{"formula": "MoSeTe", "sg": "P63mc", "case": "sheet, 2 layers", "xc": "HSE06", "computed band gap [eV]": 1.07}
{"formula": "HgZn2S2Se", "sg": "P3m1", "case": "(11-20) surface, 7.9 Å film", "xc": "HSE06", "computed band gap [eV]": 2.43}
{"formula": "(1 0 0) BaZnO₂ surface", "sg": "Pna2₁", "case": "12.6 Å thin film", "xc": "HSE06", "computed band gap [eV]": 2.96}
{"formula": "Sr3In2As4", "sg": "C2/m", "xc": "HSE06", "computed band gap [eV]": 0.87}
{"formula": "(1 0 0) LiO₃ surface", "sg": "Imm2", "case": "5.4 Å thin film", "xc": "HSE06", "computed band gap [eV]": 1.60}
{"formula": "Li₃NbO₄", "sg": "C2/m", "xc": "HSE03", "computed band gap [eV]": 3.54}
{"formula": "In₄AlP₄Sb", "sg": "I4̄m2", "xc": "HSEsol+SOC", "computed band gap [eV]": 0.82}
{"formula": "ScCoGe", "sg": "P6̄2m", "xc": "HSE12s", "computed band gap [eV]": 0.00}
{"formula": "(112̄0) GaAlAsSb surface", "sg": "R3m", "case": "4.2 Å thin film", "xc": "LDA", "computed band gap [eV]": 1.52}
{"formula": "Sr₃FeSn₂O₉", "sg": "P3̄m1", "xc": "HISS", "computed band gap [eV]": 0.00}
{"formula": "CrSbS3", "sg": "Pnma", "case": "(001) surface, 6.3 Å film", "xc": "HSE06", "computed band gap [eV]": 2.06, "expt.": "bulk CrSbS3 (Pnma): band gap = 0.9 eV (resistivity against temperature)"}
{"formula": "(101̄0) Ti₆BP₂ surface", "sg": "P6̄2m", "case": "5.6 Å thin film", "xc": "GGA-PBEsol", "computed band gap [eV]": 0.00}
{"formula": "MoPt₆Ni₅", "sg": "Immm", "xc": "PBEsol+DMFT", "computed band gap [eV]": 0.00}
{"formula": "Sc₂PAs", "sg": "R3̄m", "xc": "HISS", "computed band gap [eV]": 0.00}
{"formula": "BiInTe₃", "sg": "P2₁/m", "case": "two-dimensional structure, 2-layer-thick film", "xc": "HISS", "computed band gap [eV]": 1.13}
{"formula": "Cu₈AgPd₅In₆Sn₄", "sg": "Pm", "xc": "HSE06", "computed band gap [eV]": 0.00}
{"formula": "(112̄0) Mn₃Fe₂Co₂ surface", "sg": "R3m", "case": "4.8 Å thin film", "xc": "GGA-PBEsol", "remark": "doubtful", "computed band gap [eV]": 0.00}
{"formula": "NbW2MoS8", "sg": "Pm", "case": "sheet, 1 layer", "xc": "HSE06+D3(BJ)", "computed band gap [eV]": 0.00}
{"formula": "Tl3SeF", "sg": "P21/m", "case": "(010) surface, 4.2 Å film", "xc": "AM05", "computed band gap [eV]": 2.08}
{"formula": "VWMoRu", "sg": "F-43m", "case": "(110) surface, 4.3 Å film", "xc": "PBEsol+DMFT", "computed band gap [eV]": 0.00}
{"formula": "(101̄1) Pd₂CuSn₄ surface", "sg": "R3̄m", "case": "3.7 Å thin film", "xc": "HSE06", "computed band gap [eV]": 0.00}
{"formula": "Ga3BP4", "sg": "Pmm2", "xc": "LDA", "computed band gap [eV]": 0.88}
{"formula": "Sc₂In₃", "sg": "P4/m", "xc": "HSE06", "computed band gap [eV]": 0.00}
{"formula": "K₂ThAu₂Te₄", "sg": "C2/m", "xc": "HSEsol", "computed band gap [eV]": 1.41}